Computed values

rhombohedral Y2Fe17 (R-3m)
functional: DFT (r2SCAN)
maximum local moment m<sub>max</sub>: 2.91 Bohr magnetons
spontaneous magnetization: 1.92 T
magnitude of the spin polarization at the Fermi level: 47 %
energy by which FM order is favored over the best competing order: 189 meV per magnetic atom
experiment: ordered moment = 2.23 μB (for Fe, 10 K, neutron powder diffraction), saturation moment per atom = 1.79 μB (Th2Zn17 type)

Sc<sub>7</sub>Ru<sub>2</sub>Te<sub>2</sub> (#44)
functional: hybrid DFT (HSE06)
E<sub>form</sub>: -0.8 eV/atom

Ca6GeO8 (Fm-3m)
functional: hybrid DFT (HSE06)
calculated band gap: 4.4 eV

wurtz-stannite AgCd<sub>2</sub>GaS<sub>4</sub>
functional: DFT (r2SCAN)
maximum directional lattice thermal conductivity at room temperature from the Boltzmann transport equation with r2SCAN: 2.03 W/m·K

MnInSiO5 (Pnnm)
functional: r²SCAN+U
E<sub>form</sub>: -2.4 eV/atom

PbTi<sub>2</sub>O<sub>6</sub> (#162)
functional: hybrid DFT (HSE06)
atomic volume: 11 Å^3/atom

Mn<sub>3</sub>Fe<sub>3</sub>(PO<sub>4</sub>)<sub>4</sub> (#4)
functional: DFT (r2SCAN)
calculated band gap: 1.4 eV

Zn<sub>3</sub>MnFe<sub>8</sub>O<sub>16</sub> (#115)
functional: r²SCAN+U, with HSE06's ε∞
low-frequency dielectric constant: 16